DFT results

orthorhombic BAlNP [Pmc2₁] was studied in PBE, where its calculated lowest direct band-gap energy E_dir equals 1.129 eV.
hexagonal ordered W₀.₅Mo₀.₅Te₂ [P6̄m2] (-0.8% biaxial strain parallel to (0001)) was studied in HSE06@PBE, where its calculated lowest direct band-gap energy E_dir equals 1.540 eV.
tetragonal NbBiBa₂O₆ [P4/mmm] was studied in PBE, where its E_f equals -2.3 eV/atom.
Within PBE, orthorhombic NbRuO₄ [Cmmm] (+1% biaxial strain parallel to (001)) is found to have a magnetic moment per atom of 0.1 μB per atom.
Within PBEsol, Mn2Co2N [Cmmm] is found to have a longest N bond length in the first coordination shell of 1.915 angstrom.
Within PBE0@PBE, monoclinic Zn₂CdSeTe₂ [Cm] ((010) plane strained biaxially by +2.4%, remaining dimensions unchanged) is found to have a calculated Eg of 1.9 eV.
Within PBEsol, rhombohedral Ti₂SnMnO₆ [R3] (remark: doubtful) is found to have a harmonic average of the effective mass of holes over crystal directions of 2.090 m_e.
Cu3Au-type Cu₃Pd was studied in revPBE, where its electronic density of states near the Fermi level (within about 0.2 eV) equals 0.376 states/eV per atom and its average band velocity magnitude at EF equals 6.994 10⁵ m/s.
Within HSE06, a freestanding sheet of ordered InTe₀.₂₅Se₀.₅S₀.₂₅ is found to have a calculated Eg of 2.4 eV.
V4InC3 [P63/mmc] (+4.5% biaxial strain in the (0001) plane, other dimensions held) was studied in PW91, where its electronic density of states near the Fermi level (within about 0.4 eV) equals 0.701 states/eV per atom.
SbAl2P3 [P3m1] was studied in PBE, where its E_f equals -0.2 eV/atom.
Within PET-OMAD-S (machine-learned potential), Na4AgAlSn2 [C2/m] is found to have a volume per atom of 26 Å³/atom.
hexagonal Li₃Sb was studied in GW (G0W0 from PBE), where its calculated Eg equals 1.1 eV. In the lab, it shows a band gap of 1.0 eV (hexagonal, n-type).
Within PBEsol, TiNiCd [P-62m] is found to have a volume per atom of 15 Å³/atom.
Within rigid-ion Morse (force field), rhombohedral ordered ZnSn₀.₅Si₀.₅O₃ [R3] ((0001) plane strained biaxially by +3%, remaining dimensions unchanged) is found to have a strain energy of 23.68 meV atom⁻¹ and a mean in-plane stress (negative in compression) of 11.33 GPa.
orthorhombic SnAg₂BaS₄ [I222] (+1% biaxial strain parallel to (001)) was studied in WC, where its harmonic average of the effective mass of holes over crystal directions equals 0.437 m_e.
Nb₂CSb MAX phase was studied in PBEsol, where its compression modulus equals 190 GPa.
monoclinic ordered Si₀.₂₅Ge₀.₇₅O₂ [C2] (-2.4% biaxial strain parallel to (010)) was studied in PBE, where its strain energy equals 3.001 meV atom⁻¹ and its mean in-plane stress (negative in compression) equals -1.132 GPa.
Within PBEsol, NiAs-type BaO (-0.8% axial strain in the [11̄00] direction) is found to have an a of 3.728 angstrom, a unit cell dimension c of 6.543 angstrom, a density ρ of 6.427 g/cc, a mean nearest-neighbour (NN) spacing of 2.698 angstrom, a smallest first-neighbour distance of barium of 2.698 angstrom and a longest Ba bond length in the first coordination shell of 2.714 angstrom. In the lab, unstrained BaO (halite, Fm-3m) shows a density of 6.09 g/cm³ (calculated from molar volume).
trigonal NbZrHfN₃ [P3m1] was studied in PBE+D3(BJ), where its electronic density of states near the Fermi level (within about 0.2 eV) equals 0.358 states/eV per atom.
Within PBE, trigonal TiHf₂C₂N [P3m1] is found to have a density ρ of 10.60 g/cc, a mean nearest-neighbour (NN) spacing of 2.238 angstrom, an a of 3.203 angstrom, a unit cell dimension c of 7.813 angstrom and a ⟨dNN⟩ (Ti site, 6-fold coordination) of 2.217 angstrom.
Within HSE03, rhombohedral ZnGeTi₂O₆ [R3] ((0001) plane strained biaxially by -3%, remaining dimensions unchanged) is found to have a calculated lowest direct band-gap energy E_dir of 2.172 eV.
orthorhombic Sn₆S₅Se [Amm2] (P = 2 GPa) was studied in PBEsol, where its a equals 12.08 angstrom, its lattice constant b equals 4.028 angstrom, its unit cell dimension c equals 11.11 angstrom, its density ρ equals 5.844 g/cc, its mean nearest-neighbour (NN) spacing equals 2.607 angstrom and its smallest first-neighbour distance of selenium equals 2.718 angstrom.
Within r2SCAN, TaW2 [I4/mmm] is found to have an electronic density of states near the Fermi level (within about 0.2 eV) of 0.386 states/eV per atom and an average band velocity magnitude at EF of 7.772 10⁵ m/s.
Within r²SCAN0, tetragonal VNa₃O₄ [I4̄2m] (+2.4% biaxial strain parallel to (001)) is found to have a calculated Eg of 6.5 eV.
Within WC, tetragonal InScYN₃ [I4mm] ((100) plane strained biaxially by +2%, remaining dimensions unchanged) is found to have a harmonic average of the effective mass of holes over crystal directions of 0.349 m_e.
Within HSE06@PBE, orthorhombic ordered SnS₁.₅Se₀.₅ [Pmc2₁] (+2.4% axial strain in the [010] direction) is found to have a calculated Eg of 1.2 eV.
Within GW (G0W0 from LDA), NaI [Fm-3m] (-1.5% uniaxial strain along [111]) is found to have a calculated Eg of 5.6 eV. As measured, unstrained NaI (Fm-3m) has an optical gap of 5.6 eV (lowest absorption peak).
orthorhombic Bi₂Te [Cmce] (P = 6 GPa) was studied in r²SCAN+rVV10 (remark: doubtful: the average over energy may be far from the value at the Fermi level itself, and can even change the other way), where its electronic density of states near the Fermi level (within about 0.4 eV) equals 0.429 states/eV per atom.
zincblende GaN [F4̄3m] (-2.4% biaxial strain parallel to (110)) was studied in PBEsol, where its volume per atom equals 11 Å³/atom. When unstrained GaN (P63mc) is measured, the volume is 11.52 Å³/atom (diffraction).
Within PBE, Pb2SnTiO6 [P4mm] (-4.5% biaxial strain in the (001) plane) is found to have a strain energy of 2.205 meV atom⁻¹ and a mean in-plane stress (negative in compression) of -2.420 GPa.
cubic CrTi₃N [Pm3̄m] (P = 1.5 GPa) was studied in PBEsol, where its volume per atom equals 13 Å³/atom.